First-principles data

Within RPBE, Cr$_{2}$ZnSe$_{4}$ [Fd-3m, cubic] is found to have a net spin moment of 0.86 μ_B/atom. Measurements on it find a saturation moment per atom of 0.82 μB (spinel, in a saturating field, 5 K, magnetometry).
D03 Fe$_{3}$Si was studied in AM05, where its net spin moment equals 1.20 μ_B/atom. In the lab, it shows a saturation moment per atom of 1.2 μB (DO3, extrapolated to 0 K).
hexagonal FeGe [P6/mmm, hexagonal] was studied in HSE06+D3, where its net spin moment equals 1.30 μ_B/atom. Experiment gives FeGe (cubic B20, P213) a saturation moment per atom of 0.5 μB.
rutile FeF2 [P42/mnm] was studied in HSE06 hybrid DFT (remark: in its own antiferromagnetic order), where its net spin moment equals 0.00 μ_B/atom. When FeF2 (amorphous) is measured, the saturation moment per atom is 1.3 μB (film, approximate; saturated at high field, below 21 K, magnetization).
Within BLYP, Co2MnSn [Fm-3m] is found to have a net spin moment of 1.26 μ_B/atom. Experiment gives Co2MnSn (Fm-3m) a saturation moment per atom of 1.27 μB (saturation magnetisation).
Mn3B4 [Immm] was studied in DFT-LDA, where its net spin moment equals 0.25 μ_B/atom.
EuMg2Sb2 [P-3m1] was studied in HSE06+D3 (remark: in its own antiferromagnetic order), where its net spin moment equals 0.00 μ_B/atom. Measurements on it find a saturation moment per atom of 1.4 μB (trigonal CaAl2Si2-type, single crystal, in a saturating field, 1.8 K, isothermal magnetization up to 5.5 T).
Within r2SCAN0, GaY [Cmcm, orthorhombic] is found to have a net spin moment of 0.12 μ_B/atom.
C1b SnPtMn was studied in AM05, where its net spin moment equals 1.18 μ_B/atom. When it is measured, the saturation moment per atom is 1.17 μB (C1b).
MoI2 [Cmce] was studied in DFT (PBEsol), where its net spin moment equals 0.00 μ_B/atom.
Within vdW-DF-cx, D022 Al$_{3}$V is found to have a net spin moment of 0.00 μ_B/atom.
Within rev-vdW-DF2, L12 ScPt3 [Pm-3m] is found to have a net spin moment of 0.00 μ_B/atom.